DFT results

## TlMg2Y3 (space group P-3m1)
LAK results
remark: doubtful: it includes the strain energy of another functional's geometry
ΔH_f: -0.20 eV/atom

## B2 AlCo, +2% uniaxial strain along [001]
DFT (LDA) results
density of electronic states g(E) within roughly 0.2 eV on either side of the Fermi level: 0.430 states/eV per atom

## fluorite CaF2
DFT (LDA) results
atomic volume: 12.6 Å^3/atom
measured: volume 13.59 Å³/atom (diffraction)

## zinc-blende CdSe, at 4 GPa
PBEsol on HSE06 bands + spin-orbit coupling results
isotropically averaged electron mobility μ_e at 300 K: 780.8 cm2/V·s
p-type carrier mobility at 300 K (orientational average): 63.15 cm2/V·s
measured: CdSe (zincblende, F-43m) at ambient pressure: hole mobility 10 cm²/(V s) (intrinsic); CdSe (β, F-43m) at ambient pressure: electron mobility 500 cm²/(V s) (single crystal, 300 K, largest measured, nearly pure)

## hexagonal close-packed Mg, at 2 GPa
DFT-PBE results
remark: doubtful
c-axis coefficient of thermal expansion (CTE) at 300 K: 22.77 10⁻⁶/K
measured: Mg (P63/mmc) at ambient pressure: linear thermal expansion coefficient 25.1 10⁻⁶/K (along c)

## 15R-SiC
DFT (LDA) results
remark: doubtful: it includes the strain energy of another functional's geometry
ΔH_f: -0.30 eV/atom
measured: formation enthalpy -65.6 kJ/mol (15R, 298 K)

## sphalerite-type CdTe, at 3 GPa
PBEsol on HSE06 bands + spin-orbit coupling results
remark: doubtful
isotropically averaged electron mobility μ_e at 300 K: 1368 cm2/V·s
p-type carrier mobility at 300 K (orientational average): 133.8 cm2/V·s
measured: CdTe (F-43m): electron mobility 1050 cm²/(V s) (300 K, undoped), hole mobility 100 cm²/(V s) (300 K, undoped)

## BaSrF4 (space group P4/mmm)
PET-OMAD-S (machine-learned potential) results
Hill-averaged shear modulus G_H: 26.82 GPa
E_Hill: 70.62 GPa
largest normal-mode wavenumber at the simulation cell's Brillouin-zone center: 333.2 1/cm
excess enthalpy over a mechanical mixture of Fm-3m SrF2 and Fm-3m BaF2: 15.19 meV atom⁻¹
Poisson's ratio from the Hill-averaged bulk and shear moduli: 0.317
speed of sound (longitudinal, polycrystalline): 4.601 km s⁻¹

## GaZr2 (space group I4/mcm)
DFT-r2SCAN results
atomic volume: 20.3 Å^3/atom
measured: volume 20.39 Å³/atom (diffraction)

## antifluorite Li2Te (space group Fm-3m), at 4.5 GPa
GW (G₀W₀@PBE) results
theoretical energy gap: 3.39 eV

## sphalerite ZnTe, +1% uniaxial strain along [111]
DFT-PBEsol results
atomic volume: 28.0 Å^3/atom
measured: unstrained ZnTe (F-43m): volume 28.22 Å³/atom (diffraction)

## rock-salt ScS (space group Fm-3m)
DFT-PBE results
atomic volume: 17.8 Å^3/atom
measured: volume 17.23 Å³/atom (diffraction)

## Mg2SrSb2 (space group P-3m1)
GW (G₀W₀@PBE) results
theoretical energy gap: 1.54 eV

## BNO4 (space group I-4)
PET-OMAD-S (machine-learned potential) results
lowest zone-centre optic mode frequency (negative when imaginary): 294.2 1/cm
lattice thermal conductivity (κ_xx + κ_yy + κ_zz)/3 at 300 K: 75.75 W m⁻¹ K⁻¹
300 K lattice thermal conductivity (LTC) transverse to the c axis: 75.94 W m⁻¹ K⁻¹
c-axis lattice thermal conductivity at 300 K: 75.37 W m⁻¹ K⁻¹
mean κ_lat of the monoisotopic crystal at T = 300 K: 76.47 W m⁻¹ K⁻¹

## Li3Sb (space group Fm-3m), +1.6% biaxial strain in the (001) plane, other dimensions held
DFT-r2SCAN results
average nearest-neighbor distance ⟨d_NN⟩: 2.859 Å
smallest first-neighbour distance of antimony: 2.859 Å
longest center-to-vertex distance in the Sb coordination polyhedron: 2.859 Å

## rock-salt MgO, at 12 GPa
rigid-ion Morse (force field) results
atomic volume: 9.0 Å^3/atom
measured: MgO (Fm-3m) at ambient pressure: volume 9.34 Å³/atom (diffraction)

## RuTaNbC (space group P-6m2)
DFT-r2SCAN results
density of electronic states g(E) within roughly 0.2 eV on either side of the Fermi level: 0.585 states/eV per atom

## zinc-blende InP (space group F-43m), -0.75% biaxial strain in the (001) plane
GLLB-SC results
harmonic mean of the directional hole effective masses: 0.182 m_0
measured: unstrained InP (F-43m): hole mass 0.56 m_e (300 K)

## zinc-blende GaAs (space group F-43m), at 1.5 GPa
DFT-PBE results
atomic volume: 23.2 Å^3/atom
measured: GaAs (F-43m) at ambient pressure: volume 22.59 Å³/atom (diffraction)

## AlInScN3 (space group P3m1), +2% uniaxial strain along [0001]
GW (G₀W₀@PBEsol) results
theoretical energy gap: 2.81 eV

## B2AsSb (space group P-4m2), -2.25% biaxial strain in the (001) plane
DFT-PBEsol results
theoretical energy gap: 0.47 eV

## TaZr2C2N (space group P-3m1)
PET-OMAD-S (machine-learned potential) results
atomic volume: 11.8 Å^3/atom

## Ca2N (space group R-3m), -0.75% biaxial strain in the (0001) plane
PET-OMAD-S (machine-learned potential) results
lowest zone-centre optic mode frequency (negative when imaginary): 179.7 1/cm

## ZrW2 (space group Fd-3m)
PBE+rVV10L results
density of electronic states g(E) within roughly 0.2 eV on either side of the Fermi level: 0.466 states/eV per atom

## scheelite-type SrMoO4 (space group I41/a)
DFT-PBE results
atomic volume: 15.2 Å^3/atom
measured: volume 14.59 Å³/atom (diffraction)

## WAlCAs (space group P3m1)
DFT-r2SCAN results
density of electronic states g(E) within roughly 0.2 eV on either side of the Fermi level: 0.534 states/eV per atom
mean Fermi speed: 6.375 10⁵ m/s
free-carrier plasma energy averaged over all directions: 6.340 eV
in-plane Drude plasma frequency: 4.722 eV
bare c-axis plasma frequency ω_p,c: 8.717 eV
orientationally averaged ρλ figure of merit: 8.473 10⁻¹⁶ Ω m²

## Ruddlesden-Popper TiSr2O4, -1.5% uniaxial strain along [001]
PBE0 results
theoretical energy gap: 4.21 eV
measured: unstrained TiSr2O4 (K2MgF4-type layered perovskite, I4/mmm): band gap 3.46 eV (powder, diffuse reflectance spectroscopy)

## ScInAl2N4 (space group P4mm)
DFT (LDA) results
remark: doubtful: it includes the strain energy of another functional's geometry
ΔH_f: -1.45 eV/atom

## In2PAs (space group P-4m2)
DFT-PBE results
atomic volume: 27.9 Å^3/atom

## SnGaNb6 (space group Pm-3)
DFT-PBE results
remark: doubtful: it includes the strain energy of another functional's geometry
excess enthalpy over a mechanical mixture of Pm-3n Nb3Sn and Pm-3n Nb3Ga: 14.45 meV atom⁻¹

## B2NP (space group Cm)
r²SCAN+rVV10 results
remark: doubtful: it includes the strain energy of another functional's geometry
ΔH_f: -0.45 eV/atom

## TiSiC2 (space group P-4m2), -1.6% biaxial strain in the (110) plane
DFT-PBEsol results
strain along the (110) plane normal: 2.157 %